Simulation summary

r2SCAN meta-GGA run on zinc aluminate spinel, -2.4% biaxial strain in the (001) plane finished: mean atomic volume = 9.2 Å^3/atom; vs experiment: unstrained ZnAl2O4 (Fd-3m): volume = 9.44 Å³/atom (diffraction)
MACE-MPA-0 (machine-learned potential) run on rhombohedral HfSn3O8 (R-3m) finished: heat of formation = -2.04 eV/atom
DFT (PBEsol) run on monoclinic HfZr2O6 (C2), +2.4% uniaxial strain along [100] finished: conduction-band effective mass = 0.64 m_e
PBE0@PBE run on trigonal ordered Ge0.25Si0.75O2 (P3), +2.4% biaxial strain in the (0001) plane, other dimensions held finished: calculated E_gap = 7.32 eV
rev-vdW-DF2 run on trigonal PbSi3C2Ge2 (P3m1) finished: heat of formation = 0.21 eV/atom
DFT (PBE) run on monoclinic Ti4S4SeTe3 (Pm) (remark: doubtful: it includes the strain energy of another functional's geometry) finished: heat of formation = -0.95 eV/atom
DFT (PBE) run on hexagonal GaAl2N3 (P63mc), +1.8% shear strain between [1-100] and [0001] finished: mean nearest-neighbour distance = 1.916 Å, shortest N nearest-neighbour distance = 1.910 Å, maximum first-shell N–neighbour separation r_max = 1.988 Å
r2SCAN meta-GGA run on cubic MoCo3 (Pm-3m) finished: density of electronic states g(E) within roughly 0.2 eV on either side of the Fermi level = 0.512 states/eV per atom, avg. Fermi velocity vF = 2.981 10⁵ m/s, spin polarisation near the Fermi level = 6.36 %, maximum spin magnetic moment on a single atom = 0.523 Bohr magnetons
HSE06@PBE run on wurtzite zinc sulphide, +0.8% uniaxial strain along [11-20] finished: calculated lowest direct bandgap = 3.435 eV; vs experiment: unstrained ZnS (2H, P63mc): band gap = 3.91 eV (2 K, gap at Gamma)
HSE06 hybrid DFT run on ZnSn3O4, sheet finished: calculated lowest direct bandgap = 3.567 eV
DFT (PBE) run on ψ-Au3In2, -2.4% biaxial strain in the (0001) plane finished: unit cell dimension a = 4.583 Å, lattice parameter c = 5.935 Å, mass per unit volume = 12.62 g/cm³, mean nearest-neighbour distance = 2.787 Å, shortest In nearest-neighbour distance = 2.763 Å, maximum first-shell In–neighbour separation r_max = 3.350 Å; vs experiment: unstrained Au3In2 (P-3m1): a = 4.537, c = 5.659 Å (X-ray diffraction)
DFT (PBEsol) run on monoclinic AlIn5As6 (Cm), +2% uniaxial strain along [010] finished: maximum first-shell In–neighbour separation r_max = 2.664 Å, average strain perpendicular to the loading direction = -0.582 %
PET-OMat-S+D3(BJ) (machine-learned potential) run on tetragonal LiCaSb (P4/nmm) finished: B0 = 41 GPa
DFT (PBE) run on Pt2PdSi (P21/m) finished: mean atomic volume = 16.5 Å^3/atom
DFT (PBEsol) run on tetragonal CaTi2Pb2 (P4/nmm), at 8 GPa finished: unit cell dimension a = 4.228 Å, lattice parameter c = 12.65 Å, mass per unit volume = 8.083 g/cm³, mean nearest-neighbour distance = 2.818 Å, shortest Ti nearest-neighbour distance = 2.634 Å, maximum first-shell Ti–neighbour separation r_max = 2.989 Å
DFT (PBE) run on SnGe3Si2N8 (Pm), +1% biaxial strain in the (001) plane finished: mean atomic volume = 12.8 Å^3/atom